First-principles data

Within GGA-PBE, the point defect Ni_Cr in CrVO3 in R32 (1 out of 8) is found to have an a-axis length of 4.923 angstrom, a unit-cell parameter c of 14.05 angstrom, an average distance from the dopant site to its 6 nearest neighbors of 2.073 angstrom and a relative variation of the volume per atom of -0.084 %.
The point defect N_O in ilmenite-type LiAsO3 (1 out of 24) was studied in r²SCAN, where its a-axis length equals 4.828 angstrom, its unit-cell parameter c equals 14.18 angstrom, its average distance from the dopant site to its 3 nearest neighbors equals 1.953 angstrom and its relative variation of the volume per atom equals 0.539 %.
Mg2Zn3O5 in Imm2 was studied in GGA-PBEsol, where its a-axis length equals 3.244 angstrom, its cell parameter along the b axis equals 16.18 angstrom and its unit-cell parameter c equals 4.516 angstrom.
Within PBE+D3(BJ), the point defect P_Se (site 1 of 4) in ordered W0.5Mo0.5SSe in P3m1 (1 out of 12) is found to have an a-axis length of 3.213 angstrom, a unit-cell parameter c of 24.59 angstrom, an average distance from the dopant site to its 3 nearest neighbors of 2.401 angstrom and a relative variation of the volume per atom of -1.172 %.
Within PBE+D3(BJ), the point defect Sb_Hf in ordered Hf0.5Ti0.5S2 in P-3m1 (11.1% Sb doping) is found to have an a-axis length of 3.502 angstrom, a unit-cell parameter c of 11.28 angstrom, an average distance from the dopant site to its 6 nearest neighbors of 2.565 angstrom and a relative variation of the volume per atom of 0.528 %.
The point defect Al_Ni in KNi2Se2 in I4/mmm (1 out of 10) was studied in r²SCAN, where its a-axis length equals 3.885 angstrom, its unit-cell parameter c equals 13.40 angstrom, its average distance from the dopant site to its 4 nearest neighbors equals 2.433 angstrom and its relative variation of the volume per atom equals 1.484 %.
Within GGA-PBE, TiNiSn in I-4m2 (ε_biaxial = +0.75%, strain plane (001)) is found to have an a-axis length of 4.238 angstrom and a unit-cell parameter c of 5.921 angstrom.
Within r²SCAN, the point defect Cu_Cd in CdZn2S3 in P3m1 (1 out of 4) is found to have an a-axis length of 3.865 angstrom, a unit-cell parameter c of 9.620 angstrom, an average distance from the dopant site to its 4 nearest neighbors of 2.283 angstrom and a relative variation of the volume per atom of -3.261 %.
Measurements on MoN (phase not stated) find a density of 9.18 g/cm³. Within GGA-PBEsol, MoN in P6_3/mmc is found to have an a-axis length of 2.832 angstrom, a unit-cell parameter c of 11.30 angstrom, a ρ of 9.306 g cm⁻³, an average nearest-neighbor distance of 2.146 angstrom and a minimum interatomic distance of 2.131 angstrom.
Within PBE+D3(BJ), TaMoS2Se2 in Cm is found to have an a-axis length of 12.23 angstrom, a cell parameter along the b axis of 3.299 angstrom, a unit-cell parameter c of 5.705 angstrom, a ρ of 7.249 g cm⁻³, an average nearest-neighbor distance of 2.463 angstrom and a conventional unit-cell parameter β of 96.68 degrees.
The point defect N_C (site 2 of 3) in SnC in P6_3mc (1 out of 24) was studied in r²SCAN, where its a-axis length equals 3.571 angstrom, its unit-cell parameter c equals 17.50 angstrom, its average distance from the dopant site to its 4 nearest neighbors equals 2.207 angstrom and its relative variation of the volume per atom equals 0.271 %.
TiMoN in I-4m2 (ε_biaxial = +0.8%, strain plane (001)) was studied in GGA-PBE, where its a-axis length equals 4.280 angstrom and its unit-cell parameter c equals 7.953 angstrom.
In the lab, GaP (P63mc) shows a = 3.839, c = 6.34 Å (nanostructure, powder X-ray diffraction). In the lab, GaP (zinc blende, F-43m) shows a density of 4.138 g/cm³. Within GGA-PBE, wurtzite GaP in P6_3mc is found to have an a-axis length of 3.882 angstrom, a unit-cell parameter c of 6.395 angstrom, a ρ of 4.008 g cm⁻³, an average nearest-neighbor distance of 2.381 angstrom and a mean Ga–neighbor distance (4 nearest neighbors) of 2.384 angstrom.
Within GGA-PBE, Sc2BiFeO6 in R3 is found to have an a-axis length of 5.487 angstrom and a unit-cell parameter c of 14.48 angstrom.
Within GGA-PBEsol, SnSi3 in P-4m2 is found to have an a-axis length of 4.027 angstrom and a unit-cell parameter c of 5.731 angstrom.
Within GGA-PBE, the point defect Ge_Ga (next to 4 As) in ordered Ga0.75Al0.25P0.25As0.75 in Cm (8.33% Ge doping) is found to have an a-axis length of 13.39 angstrom, a cell parameter along the b axis of 4.037 angstrom, a unit-cell parameter c of 6.982 angstrom, an average distance from the dopant site to its 4 nearest neighbors of 2.515 angstrom and a relative variation of the volume per atom of 1.126 %.